Simulation summary

compound & space group & system & measured & theory & calculated smallest valence-to-conduction band gap at the same k-point [eV] \\
\hline
WS$_2$ & P6$_3$/mmc, hexagonal & - & smallest direct gap = 1.97 eV (spectroscopic ellipsometry) & PBE0@PBE & 2.995 \\
Na$_2$O & Fm$\bar{3}$m, cubic & [001], [110] shear strain component = +1.5% & - & HSE06@PBE & 3.496 \\
ordered Hf$_{0.5}$Zr$_{0.5}$O$_2$ & P2$_1$, monoclinic & -1.6% (100) biaxial strain & - & HSE06@PBE & 5.683 \\
Ti$_2$SrBaO$_6$ & Amm2, orthorhombic & +1.2% (001) biaxial strain & Ti2SrBaO6 (alloy, Pm-3m): smallest direct gap = 3.96 eV (film, optical transmittance) & DFT-HSE06 & 3.781 \\
ScYLa$_2$O$_6$ & P3m1, trigonal & - & - & r²SCAN+rVV10 & 4.136 \\
Sn$_2$HfGeO$_8$ & Pmmm, orthorhombic & +0.8% (100) biaxial strain & - & PBE0@PBE & 3.677 \\
wurtzite GaN & P63mc & - & band gap = 3.36 eV (bulk) & DFT-HSE06 & 3.044 \\
Cs2AgInCl6 double perovskite & Fm-3m & - & - & revPBE & 1.272 \\
Ba4Zn2AsPBi2 & Cm & - & - & DFT-PBE & 0.395 \\
SnZn$_4$SiO$_8$ & C2/m, monoclinic & - & - & DFT-PBEsol & 1.353 \\
lonsdaleite (C) & - & (10$\bar{1}$0)-plane biaxial strain: -4.5%, cell clamped out of plane & unstrained C (diamond, Fd-3m): smallest direct gap = 7.02 eV (single crystal, 295 K, type IIb, optical) & GW (G₀W₀@LDA) & 5.854 \\
YSi$_2$TaO$_8$ & I$\bar{4}$m2, tetragonal & - & - & PBE0@PBE & 6.437 \\
AlGaB$_2$N$_4$ & Amm2, orthorhombic & uniaxial strain ε = +1% along [100] & - & GW (G₀W₀@PBE) & 4.541 \\
Mg$_2$AsF & R$\bar{3}$m, rhombohedral & 10 GPa & - & DFT-HSE06 & 2.574 \\
ordered SnS$_{0.5}$Se$_{0.5}$ & - & 2D slab, +2.4% uniaxial strain along the shortest lattice vector & - & HSE06@PBE & 1.305 \\
Y$_2$NF$_2$Br & P$\bar{6}$m2, hexagonal & 1.5 GPa & - & HSE06@PBE & 4.078 \\